DFT results

1. Ca2CuO3 (space group Immm, #71), 20 GPa: WC V/N 10.8 Å³ per atom; vs measured: Ca2CuO3 (Immm) at ambient pressure: volume 12.56 Å³/atom (diffraction)
2. YAgSi (space group P63/mmc, #194): rev-vdW-DF2 V/N 20.6 Å³ per atom
3. CsCdAs3O6 (space group R3, #146): GGA-PBEsol V/N 19.9 Å³ per atom
4. Pb2Sn2HgS5 (space group Cm), +1% biaxial strain in the (001) plane: r²SCAN V/N 26.2 Å³ per atom
5. YCrGa5 (space group P4/mmm, #123), ferromagnetic configuration: GGA-PBEsol V/N 17.6 Å³ per atom
6. huanzalaite (MgWO4), -0.5% (001) biaxial strain: r²SCAN+rVV10 V/N 10.8 Å³ per atom; vs measured: unstrained MgWO4 (P2/c): volume 11.00 Å³/atom (diffraction)
7. ZrRuSi (space group P-62m, #189), +3% strain applied along the [11-20] axis: GGA-PBEsol V/N 15.8 Å³ per atom; vs measured: unstrained ZrRuSi (P-62m): volume 15.78 Å³/atom (diffraction)
8. VAg5 (space group P2/m, #10), 6 GPa: r²SCAN V/N 16.4 Å³ per atom
9. C10HgMn2O10 (space group P-1, #2): rVV10 V/N 15.3 Å³ per atom; vs measured: volume 16.19 Å³/atom (diffraction)
10. Sc3Ag2In (space group P4/mmm, #123): BEEF-vdW V/N 21.4 Å³ per atom
11. AsS (space group C2/c, #15), 4.5 GPa: DFT-LDA V/N 19.3 Å³ per atom; vs measured: AsS (C2/c) at ambient pressure: volume 25.21 Å³/atom (diffraction)
12. MgPd5Sn (space group P4/mmm, #123): GGA-PBEsol V/N 16.6 Å³ per atom
13. V2RuIrRh8 (space group C2/m, #12): SevenNet-0 (machine-learned potential) V/N 14.1 Å³ per atom
14. Pb4CdS3Se2 (space group I4/mmm): PET-OMat-S (machine-learned potential) V/N 27.4 Å³ per atom
15. LiICl2 (space group P63/mmc, #194), 0.5 GPa: PET-OMAD-S (machine-learned potential) V/N 25.0 Å³ per atom
16. Ba3Sr5Mg (space group Imm2), +1.5% biaxial strain in the (010) plane: GGA-PBEsol V/N 50.3 Å³ per atom